{"compound": "Ba₂TiZrO₆", "space_group": "P4/mmm, no. 123", "system": "+2% axial strain in the [100] direction", "method": "GGA-PBEsol", "computed VBM–CBM gap [eV]": 2.17, "experiment": "unstrained Ba2TiZrO6 (alloy, Pm-3m): band gap = 3.3 eV (diffuse reflectance)"}
{"compound": "TiMoS₄", "space_group": "P-6m2, no. 187", "system": "+1.5% (0001) biaxial strain", "method": "GFN1-xTB (tight binding)", "remark": "doubtful: it relaxed to a cell whose proportions differ from the given one's by over 8%", "computed VBM–CBM gap [eV]": 0.14}